Computed values

Within PBEsol, CaNiPdSi2 (I-4m2) is found to have a volume per atom of 16.0 A^3/atom.

Within rVV10, GeBi2Se4 (R-3m) (at 1.5 GPa) is found to have a volume per atom of 27.3 A^3/atom.

Experiment gives VPd3 (I4/mmm) a volume of 14.34 Å³/atom (diffraction). Within optB88-vdW, L12 VPd3 is found to have a volume per atom of 14.7 A^3/atom.

Ca2MgN2 (C2/m) (+0.5% (001) biaxial strain) was studied in r2SCAN, where its volume per atom equals 17.5 A^3/atom.

Mo4Pt3Ir (Cmm2) was studied in PBEsol, where its volume per atom equals 14.8 A^3/atom.

CaMgYWO6 (Cm) was studied in PBEsol, where its volume per atom equals 12.4 A^3/atom.

K4ZnSb2 (R-3m) (-1% biaxial strain in the (10-10) plane) was studied in PBEsol, where its volume per atom equals 41.0 A^3/atom.

Within r2SCAN+D3(BJ)-ATM, Cu2InAlOSe3 (P1) is found to have a volume per atom of 19.6 A^3/atom.

Within SOGGA11-X, CdAlAsS (R3m) is found to have a volume per atom of 24.2 A^3/atom.

ordered Ga0.125Al0.875P (P3m1) was studied in PET-OMAD-S (machine-learned potential), where its volume per atom equals 20.4 A^3/atom.

Within PET-OMat-S+D3(BJ) (machine-learned potential), NSe2O (P-1) (under 2 GPa pressure) is found to have a volume per atom of 16.4 A^3/atom.

Zr2ZnN (R-3m) was studied in HSE06, where its volume per atom equals 16.1 A^3/atom.

SrCu3O4 (Cmmm) was studied in MACE-MPA-0 (machine-learned potential), where its volume per atom equals 13.8 A^3/atom.

Ti3W (Pm-3n) was studied in LDA, where its volume per atom equals 15.6 A^3/atom.

CsH2N (Cm) was studied in PBEsol, where its volume per atom equals 18.2 A^3/atom.

Within r2SCAN, Sc5GaN6 (P2/m) is found to have a volume per atom of 11.1 A^3/atom.

Ag2Rh3Zn (P4/mmm) was studied in HSE06 (remark: doubtful), where its volume per atom equals 15.2 A^3/atom.

As measured, unstrained Ba3SrNb2O9 (P63/mmc) has a volume of 16.33 Å³/atom (diffraction). Ba3SrNb2O9 (P-3m1) (-1.5% (10-10) biaxial strain) was studied in SevenNet-0 (machine-learned potential), where its volume per atom equals 16.1 A^3/atom.

Within SevenNet-0 (machine-learned potential), TaSi5C4Ge2 (P3m1) is found to have a volume per atom of 13.9 A^3/atom.

As measured, unstrained CdTe (F-43m) has a volume of 34.01 Å³/atom (diffraction). Within HSE06, wurtzite CdTe (P6_3mc) (+2% (11-20) biaxial strain) is found to have a volume per atom of 36.1 A^3/atom.

Within PBEsol, ZnSc2In (Pmmm) is found to have a volume per atom of 19.8 A^3/atom.

Within PBEsol, BaPdSi2 (R-3m) is found to have a volume per atom of 21.9 A^3/atom.

Within LAK, Ba2ZrTiN4 (P4mm) is found to have a volume per atom of 17.6 A^3/atom.

In the lab, unstrained Sn (I41/amd) shows a volume of 27.06 Å³/atom (298 K, diffraction). white tin (Sn) (+0.8% (100) biaxial strain) was studied in LAK, where its volume per atom equals 30.4 A^3/atom.

As measured, unstrained Ru2Ge3 (P-4c2) has a volume of 14.76 Å³/atom (diffraction). Within PBEsol, Ru2Ge3 (P-4c2) (-1.5% biaxial strain in the (001) plane) is found to have a volume per atom of 14.8 A^3/atom.

Within r2SCAN, NaSe (R3m) is found to have a volume per atom of 25.5 A^3/atom.

Measurements on GeS2 (I-42d) find a volume of 22.88 Å³/atom (diffraction). GeS2 (P2_1/c) was studied in rVV10, where its volume per atom equals 24.5 A^3/atom.

Mg2PbHgTe4 (P3m1) was studied in HSE06, where its volume per atom equals 37.3 A^3/atom.

Within PBEsol, Au2In (Cmc21) is found to have a volume per atom of 19.5 A^3/atom.

Al5NAs4 (R3m) was studied in BEEF-vdW, where its volume per atom equals 20.9 A^3/atom.

Measurements on CaO (Fm-3m) find a volume of 13.94 Å³/atom (298 K, diffraction). rock-salt CaO (Fm-3m) was studied in r2SCAN, where its volume per atom equals 13.8 A^3/atom.

Z-phase TaCrN (P4/nmm) was studied in MACE-MPA-0 (machine-learned potential), where its volume per atom equals 11.2 A^3/atom.